According to MS0, HfTeH2 (11-20) [R3m] (film thickness 8.9 Å) has a calculated lowest direct bandgap of 1.066 eV.
According to HISS+SOC, ScBiS3 [P21/m] has a calculated lowest direct bandgap of 1.986 eV.
According to r2SCAN, Cs2CuAuI6 [I4/mmm] has a calculated lowest direct bandgap of 0.820 eV.
According to N12-SX, Tl2TiO3 [Pnma] (remark: doubtful: the cells may differ in a second way, such as a distortion that only some of them made, so their differences needn't come from the stated change) has a calculated lowest direct bandgap of 2.375 eV.
At the HSE06 level, HgSnS (010) [P2_1/m] (film thickness 6.0 Å) shows a calculated lowest direct bandgap of 1.453 eV.
According to HSE06, In2Al2AsSb3 (010) [P1] (film thickness 11.0 Å) has a calculated lowest direct bandgap of 1.425 eV.
At the r²SCAN+D3(BJ) level, K2CdSnS4 (100) [C2] (film thickness 10.6 Å) shows a calculated lowest direct bandgap of 2.374 eV.
At the r2SCAN level, Sr2AsCl [R-3m] shows a calculated lowest direct bandgap of 1.751 eV.
According to PBEsol, Al5NP3As [Imm2] has a calculated lowest direct bandgap of 1.087 eV.
At the HSE06 level, SnGe (0001) [P6_3/mmc] (7.1 Å layer with hydrogen surface passivation) shows a calculated lowest direct bandgap of 0.671 eV.
At the r²SCAN+D3(BJ) level, Zr3S2Se4 [C2/m] shows a calculated lowest direct bandgap of 0.787 eV.
At the HSE06 level, AgTlS (010) [Pnma] (film thickness 8.7 Å) shows a calculated lowest direct bandgap of 2.032 eV.
According to HSE12s, Rb2MgCdF6 (110) [Fm-3m] (film thickness 9.0 Å) has a calculated lowest direct bandgap of 5.377 eV.
According to HISS, BaPtTeO6 (11-20) [P312] (film thickness 7.9 Å) (remark: doubtful: the cells may differ in a second way, such as a distortion that only some of them made, so their differences needn't come from the stated change) has a calculated lowest direct bandgap of 2.931 eV.
At the GW (G0W0@PBEsol) level, the (010) surface of Mg2HgS3 [Fdd2] (6.1 Å film) shows a calculated lowest direct bandgap of 4.347 eV.
At the r2SCAN level, BeZn3SeTe3 (010) [Cm] (film thickness 10.3 Å) shows a calculated lowest direct bandgap of 2.356 eV.
According to r2SCAN, the (110) face of ZnV2O6 (zinc metavanadate) [Amm2] (film thickness 7.4 Å) has a calculated lowest direct bandgap of 2.450 eV. As measured, bulk ZnV2O6 (C2/m) has a smallest direct gap of 2.6 eV (powder, diffuse reflectance).
At the HSE12 level, the (010) surface of Rb2BaSn2Se4 [C2/m] (8.5 Å film) shows a calculated lowest direct bandgap of 2.128 eV.
At the HSE06 level, a freestanding sheet of WMoTe4 [Cmm2] (2 ML) shows a calculated lowest direct bandgap of 1.459 eV and a direction-averaged hole mass mh (harmonic mean) of 0.464 m_0.
At the HSE06 level, rocksalt lead polonide shows a calculated lowest direct bandgap of 0.658 eV.
At the r2SCAN level, Pd2TeSe6 (11-20) [P-31m] (film thickness 13.4 Å) shows a calculated lowest direct bandgap of 0.500 eV.
According to HSE03, the (10-11) surface of Lu2O3 [R-3c] (9.2 Å film) has a calculated lowest direct bandgap of 4.064 eV. In experiments on bulk Lu2O3 (cubic, Ia-3), the band gap is 5.8 eV.
According to HSE06+D3, C3NH5Br [P-1] has a calculated lowest direct bandgap of 4.938 eV.
At the HISS level, a freestanding sheet of CeH2P2O6 [P-3m1] (3 ML) shows a calculated lowest direct bandgap of 4.030 eV.
At the HSEsol level, the (010) surface of Pb2SeTe [Pmn21] (12.6 Å film) (remark: doubtful: the cells may differ in a second way, such as a distortion that only some of them made, so their differences needn't come from the stated change) shows a calculated lowest direct bandgap of 1.115 eV. Experimentally, bulk PbSe0.5Te0.5 (alloy, Fm-3m) has a band gap of 0.3 eV (300 K, optical gap).
According to PBE0@PBE, vacancy-ordered double perovskite cesium hexabromostannate (111) [Fm-3m] (film thickness 18.7 Å) has a calculated lowest direct bandgap of 3.364 eV.
At the HSE06 level, SrMg2H6 [P-31m] shows a calculated lowest direct bandgap of 4.027 eV.
At the HSE06 level, Ga2Al3Sb5 (100) [I-4m2] (film thickness 4.3 Å) shows a calculated lowest direct bandgap of 1.830 eV.
According to HISS+SOC, Ag2SiTe3 (010) [Cc] (film thickness 6.6 Å) has a calculated lowest direct bandgap of 0.816 eV.
At the PBEsol level, Ra2TlTaO6 (110) [Fm-3m] (film thickness 12.0 Å) shows a calculated lowest direct bandgap of 0.504 eV.
At the HSEsol level, cubic cesium potassium antimonide (110) (film thickness 9.1 Å) shows a calculated lowest direct bandgap of 0.594 eV. Experiment gives CsK2Sb (cubic, AlCu2Mn type, Fm-3m) a band gap of 1.0 eV (p-type).
At the HSE06 level, the (010) surface of Ga3BNAs3 [Cm] (5.5 Å film) shows a calculated lowest direct bandgap of 0.811 eV.